Lattice constant a, by material and method

Ho (P63/mmc): calculated: PBE 3.668 Å | experiment: 3.577 Å
GdPd3 (Pm-3m): calculated: HSE06 4.121 Å; PBEsol 4.074 Å; revPBE 4.18 Å | experiment: 4.092 Å (cubic AuCu3 type, 300 K, powder X-ray diffraction); 4.085 Å (304 K, X-ray diffraction); 4.08 Å (diffraction)
double perovskite LiBa2ReO6 (Fm-3m): calculated: HSE06 8.118 Å; PBEsol 8.079 Å; PBE 8.192 Å | experiment: 8.118 Å (cubic ordered perovskite); 8.121 Å (single crystal, single-crystal diffraction)
filled skutterudite YFe4P12: calculated: r2SCAN 7.757 Å | experiment: 7.791 Å (filled skutterudite); 7.789 Å (filled skutterudite)
Pr2O3 (P-3m1): calculated: PBEsol 3.78 Å | experiment: 3.851 Å (hexagonal La2O3 type)
half-Heusler YPdSb: calculated: PBE 6.604 Å; r2SCAN 6.577 Å | experiment: 6.497 Å (MgAgAs type (half-Heusler))
K2RhF6 (P-3m1): calculated: r2SCAN 5.716 Å; PBEsol 5.713 Å | experiment: 5.74 Å
GdNi2Ge2 (I4/mmm): calculated: PBE 4.098 Å; PBEsol 4.032 Å | experiment: 4.063 Å (CeAl2Ga2 type)
Pb2Bi2Te5 (P-3m1): calculated: rVV10 4.549 Å; rev-vdW-DF2 4.487 Å; r2SCAN+rVV10 4.454 Å | experiment: 4.46 Å (hexagonal)
γ-VH2 (Fm-3m): calculated: PBEsol 4.164 Å; r2SCAN 4.187 Å; PBE 4.211 Å | experiment: 4.27 Å (γ, fcc); 4.275 Å (CaF2 type); 4.24 Å (γ, fcc dihydride)
Y2Mn2O7 (Fd-3m): calculated: PBE+U 10.02 Å; PBEsol 9.855 Å | experiment: 9.91 Å (298 K, diffraction); 9.901 Å (powder); 9.902 Å (pyrochlore, 300 K, powder diffraction); 9.913 Å
L21 Co2TiAl: calculated: PBEsol 5.759 Å; r2SCAN 5.799 Å; PBE 5.829 Å | experiment: 5.848 Å (298 K); 5.847 Å (L2_1 (Heusler))